{"formula": "hexagonal La2O3", "sg": "P-3m1", "case": "-2.4% biaxial strain in the (0001) plane", "xc": "PBE+D3(BJ)", "lowest zone-center optical phonon frequency (negative if imaginary) [cm⁻¹]": 101.0}
{"formula": "BaSrHf2O6", "sg": "P4/mmm", "case": "+1.5% biaxial strain in the (001) plane, other dimensions held", "xc": "PET-OMAD-S (machine-learned potential)", "strain energy [meV/atom]": 7.771, "mean biaxial stress (tension positive) [GPa]": 5.708}
{"formula": "Ta3W4Ag", "sg": "Pm", "case": "at 10 GPa", "xc": "PET-OMat-S (machine-learned potential)", "V/N [Å^3/atom]": 16}
{"formula": "BaPbSn2O6", "sg": "P4/mmm", "xc": "DFT (PBE)", "me* [m₀]": 0.20}
{"formula": "ordered Mg0.5Cd0.5Ga2O4", "sg": "F-43m", "case": "-2% biaxial strain in the (001) plane", "xc": "DFT (PBE)", "V/N [Å^3/atom]": 11}
{"formula": "Al3P2As", "sg": "P3m1", "case": "+0.5% uniaxial strain along [0001]", "xc": "DFT (PBE)", "average transverse strain [%]": -0.097}
{"formula": "alpha-MnSO4", "case": "no spin", "xc": "DFT (PBEsol)", "V/N [Å^3/atom]": 10, "experiment": "MnSO4 (Cmcm): volume 12.09 Å³/atom (diffraction)"}
{"formula": "HSe", "sg": "P41212", "xc": "r2SCAN+D3(BJ)", "bulk modulus [GPa]": 11}
{"formula": "rhombohedral BaTiO3", "sg": "R3m", "xc": "DFT (PBEsol)", "total energy with respect to the Pm-3m structure [meV/atom]": -3.76}
{"formula": "RuNiSi4", "sg": "R-3m", "xc": "DFT (PBEsol)", "C33 [GPa]": 256.6, "C44 [GPa]": 49.28, "Poisson's ratio (Hill)": 0.387, "polycrystalline longitudinal elastic wave velocity vl [km/s]": 6.375, "transverse elastic wave velocity in the polycrystal [km/s]": 2.741, "Debye temperature (elastic) [K]": 383.5}
{"formula": "HfTi2V2N5", "sg": "R-3m", "case": "-0.8% uniaxial strain along [0001]", "xc": "PET-OMat-S (machine-learned potential)", "V/N [Å^3/atom]": 10}
{"formula": "Ca2SbF", "sg": "P4/mmm", "xc": "SevenNet-0 (machine-learned potential)", "lowest zone-center optical phonon frequency (negative if imaginary) [cm⁻¹]": 87.39}
{"formula": "SnSi4C5", "sg": "R3m", "xc": "r2SCAN+D3(BJ)", "E_f [eV per atom]": 0.0}
{"formula": "Ta4CN", "sg": "P31m", "case": "-0.5% biaxial strain in the (0001) plane", "xc": "DFT (PBEsol)", "DOS within ~0.4 eV of EF [states/eV per atom]": 0.330, "strain energy [meV/atom]": 1.290, "mean biaxial stress (tension positive) [GPa]": -2.752}
{"formula": "TiSn2S6", "case": "two-dimensional crystal", "xc": "DFT (PBE)", "E_vac − E_VBM [eV]": 6.4}
{"formula": "BaAl2HfO6", "sg": "P4/mmm", "case": "at 5 GPa", "xc": "DFT (PBEsol)", "remark": "doubtful", "hole effective mass (harmonic mean over directions) [m₀]": 2.042}
{"formula": "ordered Mg0.5Zn0.5S0.5Se0.5", "sg": "P3m1", "case": "at 3 GPa", "xc": "GLLB-SC", "me* [m₀]": 0.22}
{"formula": "InGaAlN3", "sg": "Cc", "case": "-1.2% biaxial strain in the (100) plane", "xc": "HSE06@PBE", "calculated Eg^dir [eV]": 2.962}
{"formula": "TaVN2", "sg": "P4/mmm", "xc": "PET-OMAD-S (machine-learned potential)", "V/N [Å^3/atom]": 10}
{"formula": "ordered Ba0.5Sr0.5TiO3", "sg": "Cm", "case": "+3% shear strain between [100] and [010]", "xc": "DFT (PBEsol)", "remark": "doubtful", "hole effective mass (harmonic mean over directions) [m₀]": 1.194}
{"formula": "Hf2ZrGeO8", "sg": "C222", "xc": "DFT (r2SCAN)", "remark": "doubtful", "hole effective mass (harmonic mean over directions) [m₀]": 4.499}
{"formula": "InNaO", "sg": "P4/mmm", "xc": "WC", "DOS within ~0.2 eV of EF [states/eV per atom]": 0.213, "average Fermi velocity [10⁵ m/s]": 5.803}
{"formula": "AuBiTe2", "sg": "P3m1", "xc": "DFT (LDA)", "DOS within ~0.2 eV of EF [states/eV per atom]": 0.292, "average Fermi velocity [10⁵ m/s]": 4.741}
{"formula": "CoNiC2O6", "sg": "R-3", "case": "-1.6% biaxial strain in the (10-10) plane", "xc": "DFT (PBE)", "c [angstrom]": 14.72, "mass per unit volume [g/cm³]": 4.294, "avg. NN distance rNN [angstrom]": 1.451, "shortest Ni–neighbor distance in the first coordination shell [angstrom]": 2.059, "longest Ni–neighbour distance in the first coordination sphere [angstrom]": 2.096, "strain along the (10-10) plane normal [%]": 1.178}
{"formula": "Sn7ZnO8", "sg": "Pmm2", "case": "-0.5% biaxial strain in the (001) plane", "xc": "r2SCAN+D3(BJ)", "hole effective mass (harmonic mean over directions) [m₀]": 2.138, "strain energy [meV/atom]": 0.651, "mean biaxial stress (tension positive) [GPa]": -0.934}
{"formula": "GeSi2O6", "sg": "C222", "case": "+3% uniaxial strain along [010], other dimensions held", "xc": "revTPSS", "calculated band-gap energy [eV]": 4.7}
{"formula": "ordered GeSe0.5Te0.5", "sg": "Cm", "case": "+1% biaxial strain in the (010) plane", "xc": "DFT (LDA)", "remark": "doubtful", "hole effective mass (harmonic mean over directions) [m₀]": 0.094}
{"formula": "La3YO6", "sg": "P3m1", "case": "-1% uniaxial strain along [1-100]", "xc": "DFT (PBE)", "strain energy [meV/atom]": 0.234, "uniaxial stress (+ tensile, − compressive) [GPa]": -0.503}
{"formula": "RuCo", "sg": "R-3m", "case": "+1.12% shear strain between [11-20] and [0001]", "xc": "DFT (PBEsol)", "remark": "not the ground state; doubtful", "net magnetization [μ_B/atom]": 0.4}
{"formula": "2H-PbI2", "sg": "P-3m1", "case": "-3.6% biaxial strain in the (0001) plane, other dimensions held", "xc": "PBEsol+D3(BJ)", "hole effective mass (harmonic mean over directions) [m₀]": 0.300, "strain energy [meV/atom]": 14.74, "mean biaxial stress (tension positive) [GPa]": -1.862}
{"formula": "In2AlSb3", "sg": "P3m1", "xc": "SevenNet-l3i5+D3(BJ) (machine-learned potential)", "bulk modulus [GPa]": 44}
{"formula": "ordered Sn0.5Ge0.5O2", "sg": "I-4", "xc": "DFT (PBE)", "remark": "doubtful", "hole effective mass (harmonic mean over directions) [m₀]": 4.165}